[DD-r²SCANH+SOC] cubic hafnium(IV) nitride (I-43d), under biaxial strain of +3% in the (110) plane, other dimensions fixed: calculated lowest direct bandgap = 1.953 eV [experimental value: unstrained Hf3N4 (I-43d): band gap 1.8 eV (at an unstated temperature, by x-ray absorption and emission)]
[HSE06] GeSe2 (I-42d), +1.6% biaxial strain in the (001) plane: calculated lowest direct bandgap = 2.818 eV, hole conductivity effective mass (directional harmonic mean) = 0.533 m0, ΔE vs. the undeformed cell = 0.722 meV/atom, average of the two in-plane principal stresses (tension taken as positive) = 0.254 GPa [experimental value: unstrained GeSe2 (P21/c): band gap 2.5 eV (crystalline)]
[SCAN] CdMgS2 (I-42d), on the lattice of PbMgS2: calculated lowest direct bandgap = 1.918 eV
[OFR2] LiLa2NbO6 (P21/c): calculated lowest direct bandgap = 3.643 eV
[HSE06+D3] TiCl2 (Fmm2), +0.5% biaxial strain in the (010) plane: calculated lowest direct bandgap = 1.580 eV, ΔE vs. the undeformed cell = 0.286 meV/atom, average of the two in-plane principal stresses (tension taken as positive) = 0.892 GPa
[HSE06] strontium pyrovanadate (C2/m): calculated lowest direct bandgap = 5.165 eV, hole conductivity effective mass (directional harmonic mean) = 2.841 m0 [experimental value: Sr2V2O7 (P-1): band gap 2.97 eV (powder, UV-visible absorption edge)]
[GW (G0W0@r²SCAN)] Cd4 Cs1 O2 Rb3 Se4 (P1): calculated lowest direct bandgap = 2.544 eV
[PBEsol] AgSnTlS3 (Cmcm), +1.6% biaxial strain in the (001) plane, other dimensions held (remark: doubtful: the gap is so narrow that the bands may be crossed or inverted): calculated lowest direct bandgap = 0.119 eV
[HSE06] Cl1 Hg1 I1 (P2_1/m): calculated lowest direct bandgap = 2.988 eV
[HSE06] Ag3 C6 Li1 Na2 (R32) (remark: doubtful: two programs disagree under PBEsol): calculated lowest direct bandgap = 3.647 eV, median photon energy hν for optical transitions = 7.564 eV
[r2SCAN] Ge1 Hf2 O8 Si1 (I-4m2): calculated lowest direct bandgap = 5.618 eV
[HSE06] B2 Pb1 S6 Sr1 (R-3): calculated lowest direct bandgap = 1.147 eV
[HSE06@PBE] alpha-BeCl2 (Ibam): calculated lowest direct bandgap = 8.047 eV
[r2SCAN] In4 P4 Te1 Zn1 (R3m): calculated lowest direct bandgap = 0.835 eV
[r2SCAN] Au2 Ga2 S3 Te1 (C2): calculated lowest direct bandgap = 1.198 eV
[HSE06] Nb1 O6 Ta3 (P-1), +1.2% uniaxial strain parallel to [100]: calculated lowest direct bandgap = 1.028 eV